Simulation summary

Q: What does rev-vdW-DF2 give for ordered W0.5Mo0.5STe (P-6m2, No. 187)?
A: The elastic constant C44 is 20.82 GPa and the Poisson's ratio (Hill average) is 0.228.

Q: What does MACE-MPA-0 (machine-learned potential) give for PbReO3 (P63mc) (remark: doubtful: it relaxed to a cell whose proportions differ from the given one's by over 8%)?
A: The elastic constant C44 is 10.11 GPa, the Poisson's ratio (Hill average) is 0.355, the longitudinal speed of sound in a polycrystal is 2.814 km/s, the transverse speed of sound in a polycrystal is 1.335 km/s and the elastic Debye temperature is 178.7 K.

Task: estimate the SevenNet-0 (machine-learned potential) result for Mn3Fe3Ni2 (P4mm).
Answer: elastic constant C44 163.8 GPa and Poisson's ratio (Hill average) 0.346

Q: What does SevenNet-l3i5 (machine-learned potential) give for manganese nickel phosphide (MnNiP2) (P-3m1, No. 164)?
A: The elastic constant C44 is 99.24 GPa, the Poisson's ratio (Hill average) is 0.378, the longitudinal speed of sound in a polycrystal is 6.122 km/s, the transverse speed of sound in a polycrystal is 2.708 km/s and the elastic Debye temperature is 391.7 K.

Task: estimate the PET-MAD-S 1.6 (machine-learned potential) result for SnSi7 (I-42m).
Answer: elastic constant C44 59.70 GPa, Poisson's ratio (Hill average) 0.247, Vickers hardness (empirical estimate) 7.278 GPa, longitudinal speed of sound in a polycrystal 6.906 km/s, transverse speed of sound in a polycrystal 4.002 km/s and elastic Debye temperature 473.7 K

Q: What does PET-MAD-S 1.6 (machine-learned potential) give for ordered Cd0.2Mg0.8S (R3m, No. 160)?
A: The elastic constant C44 is 17.05 GPa.

Q: What does PET-OMAD-S+D3(BJ) (machine-learned potential) give for titanium dioxide (P42/mnm, No. 136) (using the SnO2 cell parameters)?
A: The elastic constant C44 is 87.63 GPa, the Poisson's ratio (Hill average) is 0.185, the longitudinal speed of sound in a polycrystal is 7.445 km/s, the transverse speed of sound in a polycrystal is 4.628 km/s and the elastic Debye temperature is 663.1 K.
In experiments on unstrained TiO2 (phase not stated), the Poisson's ratio is 0.28 (polycrystal, 298 K) and the longitudinal speed of sound is 9.26 km/s (298 K). In experiments on unstrained TiO2 (rutile, P42/mnm), the transverse speed of sound is 5.076 km/s (single crystal, 298 K, Hill average from single-crystal constants, Brillouin scattering). In experiments on unstrained TiO2 (tetragonal), the Debye temperature is 760 K (single crystal).

Q: What does Stillinger-Weber (force field) give for ordered Cd0.5Zn0.5S0.75Se0.25 (P3m1, No. 156)?
A: The elastic constant C44 is 36.96 GPa, the Poisson's ratio (Hill average) is 0.265, the longitudinal speed of sound in a polycrystal is 5.085 km/s, the transverse speed of sound in a polycrystal is 2.876 km/s and the elastic Debye temperature is 334.5 K.

Task: estimate the DFT-PBE result for lithium bismuthate (R-3, No. 148).
Answer: elastic constant C44 1.10 GPa

Q: What does SevenNet-0 (machine-learned potential) give for iron cobalt sulfide (Fe3Co3S8) (R-3m, No. 166)?
A: The elastic constant C44 is 39.48 GPa.

Task: estimate the PET-OMat-S (machine-learned potential) result for manganese vanadium phosphide (MnVP2) (P-3m1, No. 164).
Answer: elastic constant C44 202.3 GPa, Poisson's ratio (Hill average) 0.238, longitudinal speed of sound in a polycrystal 7.027 km/s, transverse speed of sound in a polycrystal 4.119 km/s and elastic Debye temperature 581.6 K

Task: estimate the DFT (LDA) result for WZ indium arsenide (remark: doubtful).
Answer: elastic constant C44 22.01 GPa, Poisson's ratio (Hill average) 0.307, Vickers hardness (empirical estimate) 3.981 GPa, longitudinal speed of sound in a polycrystal 4.073 km/s, transverse speed of sound in a polycrystal 2.151 km/s and elastic Debye temperature 236.8 K
When InAs (F-43m) is measured, the Poisson's ratio is 0.3, the Knoop hardness is 3.8 GPa, the longitudinal speed of sound is 4.28 km/s and the transverse speed of sound is 2.35 km/s. When InAs (sphalerite, F-43m) is measured, the Debye temperature is 249 K (0 K).

Task: estimate the DFT-PBEsol result for intermetallic AgZn (Pm-3m, No. 221) (using the HfZn cell parameters).
Answer: elastic constant C44 36.25 GPa and Poisson's ratio (Hill average) 0.379
When unstrained AgZn (Pm-3m) is measured, the C44 is 54.8 GPa (ultrasonic pulse-echo data of Matsuo 1980).